Computed values

NbTaBaO₆ in P-6c2, no. 188 | r2SCAN meta-GGA | average volume per atom 15.6 Å³ per atom
HgPt₂Sr₂ in Immm, no. 71 | r2SCAN meta-GGA | average volume per atom 24.9 Å³ per atom
WICl2 in Amm2 | HSE06 hybrid DFT | average volume per atom 38.0 Å³ per atom
AlTlAs₂O₆ in P312, no. 149 | r2SCAN+rVV10 | average volume per atom 14.2 Å³ per atom
PdAgCsBr₆ in F-43m, no. 216 | r2SCAN+rVV10 | average volume per atom 31.9 Å³ per atom
Cs₂P₄O₁₁ in C2, no. 5 | r2SCAN meta-GGA | average volume per atom 17.4 Å³ per atom
Fe2CrO3F3 in P-1 | BEEF-vdW | average volume per atom 11.8 Å³ per atom
Ru₂SrGe₂ in P4/nmm, no. 129 | r2SCAN meta-GGA | average volume per atom 18.8 Å³ per atom
Ag₃RbS₂ in P-3m1, no. 164 | r2SCAN meta-GGA | average volume per atom 29.0 Å³ per atom [measured: Ag3RbS2 (C2/m): volume 23.08 Å³/atom (diffraction)]
NbVB8 in Pmmm | GGA-PBE | average volume per atom 8.5 Å³ per atom
BeBa₂H₆ in Fm-3m, no. 225 | r2SCANh | average volume per atom 12.7 Å³ per atom
Pt₂LaGe₂ in I4/mmm, no. 139 | r2SCAN meta-GGA | average volume per atom 19.8 Å³ per atom
PdCaCl₆ in R3, no. 146 | r2SCAN+rVV10 | average volume per atom 25.2 Å³ per atom
MnRhP in P-62m | GGA-PBE | average volume per atom 13.2 Å³ per atom
GaSO₄F in Cm, no. 8 | r2SCAN+rVV10 | average volume per atom 12.1 Å³ per atom
SrGe₂Cl₄ in P-3m1, no. 164 | HSEsol | average volume per atom 31.6 Å³ per atom